Calculated properties

At the r2SCAN meta-GGA level, rhombohedral TiWNbC2 (space group R3m) shows an average volume per atom of 12.1 Å3/atom.

At the PBE+U level, orthorhombic Fe2GaO4 (space group Imma) shows an average volume per atom of 11.0 Å3/atom.

According to DFT (PBEsol), rhombohedral TiNiSi4 (space group R-3m) has an average volume per atom of 14.4 Å3/atom.

At the rigid-ion Morse (force field) level, orthorhombic ordered Ba0.5Sr0.5ZrO3 (space group Amm2) (biaxial ε∥ = +2.4%, (001) plane) (remark: doubtful) shows an average volume per atom of 15.0 Å3/atom.

According to MACE-MPA-0 (machine-learned potential), orthorhombic Ti3MoAl8 (space group Imm2) (biaxial ε∥ = +3%, (001) plane) has an average volume per atom of 16.0 Å3/atom.

At the DFT (PBE) level, MgZn2Se3 (space group P3m1) (at 2 GPa) shows an average volume per atom of 23.8 Å3/atom.

According to PET-OMat-S (machine-learned potential), YInAlGaO6 (space group R3) (-0.5% biaxial strain in the (0001) plane) has an average volume per atom of 11.0 Å3/atom.

At the DFT (PBEsol) level, cubic Ru3Ge (space group Pm-3m) shows an average volume per atom of 13.6 Å3/atom.

At the MACE-MPA-0 (machine-learned potential) level, hexagonal Zn2In2O5 (space group P6_3/mmc) (biaxial ε∥ = +3%, (0001) plane) shows an average volume per atom of 14.0 Å3/atom.

According to Tersoff (force field), rhombohedral ordered Ge0.6Si0.4 (space group R3m) (biaxial ε∥ = +3%, (100) plane) has an average volume per atom of 22.5 Å3/atom.

At the DFT (PBEsol) level, hexagonal Ti2NBr (space group P-6m2) (biaxial ε∥ = -1%, (0001) plane) shows an average volume per atom of 12.9 Å3/atom.

According to PET-OMAD-S (machine-learned potential), monoclinic ordered Sb2Te1.5Se1.5 (space group Cm) (biaxial ε∥ = -2.25%, (001) plane) has an average volume per atom of 28.3 Å3/atom.

At the r2SCAN meta-GGA level, trigonal ordered AlP0.25As0.375Sb0.375 (space group P3m1) (uniaxial strain ε = -2.4% along [0001]) shows an average volume per atom of 24.3 Å3/atom.

At the PET-OMat-S (machine-learned potential) level, orthorhombic PbPt2O3 (space group Cmmm) shows an average volume per atom of 15.8 Å3/atom.

At the MACE-MPA-0 (machine-learned potential) level, tetragonal Ti2ScAlO6 (space group P4/mmm) shows an average volume per atom of 11.0 Å3/atom.

According to DFT (PBE), monoclinic FeNiP (space group Pm) (biaxial ε∥ = +1%, (010) plane) has an average volume per atom of 11.2 Å3/atom.

At the DFT (PBEsol) level, rhombohedral PbSnSe2 (space group R-3m) shows an average volume per atom of 27.3 Å3/atom.

According to RPBE, cubic ordered Sn0.75Si0.25C (space group P-43m) (biaxial ε∥ = -0.5%, (001) plane) has an average volume per atom of 15.1 Å3/atom.

According to DFT (PBEsol), rhombohedral HgSnN2 (space group R3m) (uniaxial strain ε = -2.4% along [11-20]) has an average volume per atom of 16.1 Å3/atom.

At the PET-OMat-S (machine-learned potential) level, orthorhombic YInAlN3 (space group Imm2) shows an average volume per atom of 12.2 Å3/atom.

According to DFT-LDA, rhombohedral Pb3W2O9 (space group R-3c) has an average volume per atom of 13.3 Å3/atom.

At the DFT-LDA level, SnGeTe4 (space group Cmc21) (+0.75% biaxial strain in the (010) plane) shows an average volume per atom of 29.6 Å3/atom.

According to DFT-LDA, tetragonal Pb2SnTiO6 (space group P4mm) (starting from the monoclinic Cm structure) has an average volume per atom of 12.7 Å3/atom.

At the PET-OMAD-S (machine-learned potential) level, rhombohedral Y2Ru3Ni (space group R-3m) (biaxial ε∥ = +1%, (11-20) plane) shows an average volume per atom of 16.7 Å3/atom.

According to MACE-MPA-0 (machine-learned potential), monoclinic ordered In0.75Al0.25N (space group Pc) (biaxial ε∥ = +2%, (001) plane) has an average volume per atom of 14.9 Å3/atom.

At the r2SCAN meta-GGA level, tetragonal Co3Pt2Si10 (space group I4/mmm) (biaxial ε∥ = -1%, (100) plane) shows an average volume per atom of 13.6 Å3/atom.

According to DFT (PBEsol), AuAlTi2O6 (space group Pmm2) (at 5 GPa) has an average volume per atom of 11.1 Å3/atom.

At the PET-OMat-S (machine-learned potential) level, NbTiSi4 (space group F222) (at 2.5 GPa) shows an average volume per atom of 14.3 Å3/atom.

At the PBE+rVV10L level, hcp Al (space group P6_3/mmc) shows an average volume per atom of 16.6 Å3/atom. Measurements on Al (Fm-3m) find a volume of 16.41 Å³/atom (diffraction).

At the r2SCAN meta-GGA level, trigonal InGaNAs (space group P3m1) (biaxial ε∥ = +0.5%, (11-20) plane) shows an average volume per atom of 19.1 Å3/atom.

According to GFN1-xTB (tight binding), NiSi2 (space group Fm-3m) (-2% uniaxial strain along [001]) has an average volume per atom of 15.0 Å3/atom. Experimentally, unstrained NiSi2 (Fm-3m) has a volume of 13.17 Å³/atom (diffraction).

According to DFT (PBEsol), cubic Sr2FeSO6 (space group Fm-3m) has an average volume per atom of 10.8 Å3/atom.